BaTe2O6 (Cmcm) by r2SCAN -> G 38.2 GPa, modulus of elasticity in tension 100 GPa, ν 0.31, mass density 6.12 g/cm^3, incompressibility K 77.8 GPa, universal elastic anisotropy index 3.2; vs experimental value: bulk modulus = 88 GPa (synchrotron X-ray diffraction in a diamond-anvil cell)
HfPd7 (I4/mmm) by r2SCAN -> G 69.8 GPa, modulus of elasticity in tension 186 GPa, ν 0.33, mass density 12.4 g/cm^3, incompressibility K 184 GPa, universal elastic anisotropy index 0.81
Nb2CS2 (R-3m) by r2SCAN+rVV10 -> G 48.0 GPa, modulus of elasticity in tension 119 GPa, ν 0.24, mass density 5.44 g/cm^3, incompressibility K 54.9 GPa, universal elastic anisotropy index 5.9
LaCoRhAs2 (P4/nmm) by r2SCAN -> G 75.7 GPa, modulus of elasticity in tension 193 GPa, ν 0.27, mass density 8.64 g/cm^3, incompressibility K 143 GPa, universal elastic anisotropy index 0.09
Sr2PdSn2 (C2/m) by r2SCAN -> G 23.9 GPa, modulus of elasticity in tension 61.7 GPa, ν 0.29, mass density 5.95 g/cm^3, incompressibility K 48.1 GPa, universal elastic anisotropy index 0.36
Ti3InAl2 (P4/mmm) by r2SCAN -> G 73.0 GPa, modulus of elasticity in tension 181 GPa, ν 0.24, mass density 5.08 g/cm^3, incompressibility K 116 GPa, universal elastic anisotropy index 0.51
MgRhGe (I4/mmm) by r2SCAN -> G 52.4 GPa, modulus of elasticity in tension 134 GPa, ν 0.28, mass density 6.52 g/cm^3, incompressibility K 104 GPa, universal elastic anisotropy index 0.67
fluorite-type PtAl2 (Fm-3m) by r2SCAN -> G 44.3 GPa, modulus of elasticity in tension 121 GPa, ν 0.36, mass density 8.04 g/cm^3, incompressibility K 143 GPa, universal elastic anisotropy index 0.10; vs experimental value: density = 7.963 g/cm³ (X-ray)
Ti3Ni2Zn3 (P-62m) by r2SCAN -> G 57.0 GPa, modulus of elasticity in tension 150 GPa, ν 0.32, mass density 6.65 g/cm^3, incompressibility K 136 GPa, universal elastic anisotropy index 0.07
BaLa2Pd9 (R-3m) by r2SCAN -> G 30.7 GPa, modulus of elasticity in tension 84.5 GPa, ν 0.38, mass density 9.70 g/cm^3, incompressibility K 114 GPa, universal elastic anisotropy index 1.5
La7BiSb2N2 (I4/mmm) by r2SCAN+rVV10 -> G 33.0 GPa, modulus of elasticity in tension 85.1 GPa, ν 0.29, mass density 7.17 g/cm^3, incompressibility K 67.8 GPa, universal elastic anisotropy index 0.29
LaAg2O4 (C2/c) by r2SCAN -> G 42.8 GPa, modulus of elasticity in tension 116 GPa, ν 0.36, mass density 7.20 g/cm^3, incompressibility K 130 GPa, universal elastic anisotropy index 0.80